- LaAuGa6 [P4/mmm, No. 123]: SOGGA11 electronic density of states near the Fermi level (within about 0.2 eV) 0.283 states/eV per atom
- W3MoSO7 [Pm, No. 6]: MN15 calculated energy band gap 2.71 eV
- Be2SSe [P-4m2], at 1.5 GPa: PBEsol frequency of the lowest Γ-point optical mode (negative values denote imaginary frequencies) 179.5 1/cm
- Nb2V3Fe [R-3m, No. 166], (0001) plane strained biaxially by -3%: r2SCAN electronic density of states near the Fermi level (within about 0.2 eV) 0.900 states/eV per atom, strain-induced change in total energy 23.71 meV atom⁻¹, mean biaxial stress (tension positive) -8.817 GPa
- MgSc2HfO6 [R-3, No. 148]: LAK (remark: doubtful: it includes the strain energy of another functional's geometry) enthalpy of formation -3.62 eV atom⁻¹
- FePt2Ni [P4/mmm, No. 123]: OFR2 mean atomic volume 13.3 Å³/atom
- Sr6AsN [C2/m, No. 12]: r2SCAN+D3(BJ)-ATM electronic density of states near the Fermi level (within about 0.2 eV) 0.756 states/eV per atom
- TaRuAs [F-43m, No. 216]: r2SCAN calculated energy band gap 0.86 eV
- TiNb2WN4 [Pmm2, No. 25]: PET-OMAD-S (machine-learned potential) mean atomic volume 10.0 Å³/atom
- IrGaGe [F-43m, No. 216], fixed CoGaGe cell: HSE06 electronic density of states near the Fermi level (within about 0.2 eV) 0.366 states/eV per atom, ⟨vF⟩ 10.39 10⁵ m/s
- HfTaPt4 [Pmmm]: r2SCAN electronic density of states near the Fermi level (within about 0.2 eV) 0.274 states/eV per atom, Voigt–Reuss–Hill shear modulus 81.33 GPa, aggregate Young's modulus Y (VRH) 219.1 GPa, ν_VRH 0.347, longitudinal wave velocity of the polycrystalline aggregate 4.278 km/s, vt (polycrystal) 2.070 km/s
- In3Al3P2As4 [P3m1]: PBEsol vt (polycrystal) 2.741 km/s, Debye temperature from elastic wave velocities 313.2 K
- Ga2PN [P4/mmm, No. 123]: r2SCAN+SOC (remark: doubtful: the cell and its end members may not have kept one structure) excess enthalpy over a mechanical mixture of Fm-3m GaN and Fm-3m GaP 435.9 meV atom⁻¹
- Sc3InGaN5 [Imm2, No. 44]: PBEsol (remark: doubtful) effective mass of electrons 0.44 mₑ
- Lu2S [P4/nmm]: PBEsol product of resistivity and electron mean free path in the ab plane 23.77 10⁻¹⁶ Ω m², ρλ product along [001] 23.07 10⁻¹⁶ Ω m², ν_VRH 0.245, longitudinal wave velocity of the polycrystalline aggregate 3.848 km/s, vt (polycrystal) 2.236 km/s, Debye temperature from elastic wave velocities 261.9 K
- Pt6SnPb5 [R32, No. 155], (0001) plane strained biaxially by -2.25%: r2SCAN mean atomic volume 21.3 Å³/atom
- PtZr3SSe7 [P3m1]: LDA mean atomic volume 22.0 Å³/atom
- Sc6IrRu3Tl2 [I4mm]: PBEsol electronic density of states near the Fermi level (within about 0.4 eV) 0.415 states/eV per atom, Voigt–Reuss–Hill shear modulus 56.48 GPa, aggregate Young's modulus Y (VRH) 145.7 GPa, highest Gamma-point phonon wavenumber of the calculated cell 321.1 1/cm, excess enthalpy over a mechanical mixture of P4/mmm Sc3Ru2Tl and P4/mmm Sc3Ir2Tl -13.07 meV atom⁻¹, ν_VRH 0.289
- beta-ZrMo2O8, -2% uniaxial strain parallel to [100]: r2SCAN mean atomic volume 13.1 Å³/atom [measured: unstrained ZrMo2O8 (C2/c): volume 13.00 Å³/atom (diffraction)]
- HgZn4STe4 [I-4, No. 82]: PBEsol enthalpy of formation -0.41 eV atom⁻¹
- AlInGa4PAs5 [Pmm2]: PET-MAD-S 1.6 (machine-learned potential) longitudinal wave velocity of the polycrystalline aggregate 4.866 km/s, vt (polycrystal) 2.805 km/s, Debye temperature from elastic wave velocities 324.8 K
- CaAl2O4 [Fd-3m, No. 227]: r2SCAN mean atomic volume 10.8 Å³/atom [measured: CaAl2O4 (P21/c): volume 12.76 Å³/atom (diffraction)]
- CuAlS2 [P-4m2, No. 115]: sX-LDA calculated energy band gap 2.74 eV [measured: CuAlS2 (chalcopyrite): band gap 3.5 eV (approximate)]
- Ba2BiNbO6 [C2/m]: DD-RSH-CAM calculated energy band gap 3.74 eV [measured: Ba2BiNbO6 (double perovskite, R-3): band gap 2.8 eV (film, 300 K, UV-vis-NIR absorption)]
- LaIrPt [Imma, No. 74]: MS-PBEl calculated energy band gap 0.00 eV
- ZrTa [P4/nmm, No. 129], fixed ZrMo cell: SOGGA electronic density of states near the Fermi level (within about 0.2 eV) 1.249 states/eV per atom, ⟨vF⟩ 4.404 10⁵ m/s
- FeCuZn6 [P4/mmm, No. 123]: HSE06 (remark: not the ground state) electronic density of states near the Fermi level (within about 0.2 eV) 0.251 states/eV per atom, spin polarization ratio near the Fermi energy -29.35 %, largest local spin magnetic moment μ_spin 2.950 μ_B
- MgAg2SiTe4 [I-42m, No. 121], (100) plane strained biaxially by -3%: B1WC calculated Eg^dir 1.354 eV
- La2Rh3Au [R-3m]: PBEsol enthalpy of formation -0.67 eV atom⁻¹
- Zr2TiMo3N6 [P312]: PBEsol elastic stiffness c33 735.6 GPa, elastic stiffness c44 242.1 GPa, ν_VRH 0.253, longitudinal wave velocity of the polycrystalline aggregate 8.388 km/s, vt (polycrystal) 4.826 km/s, Debye temperature from elastic wave velocities 730.2 K
- CrPbS2 [R-3m, No. 166]: HSE12s mean atomic volume 22.0 Å³/atom
- IrPdSi [F-43m, No. 216]: r2SCAN electron-phonon resistivity at 300 K 3.6 μΩ cm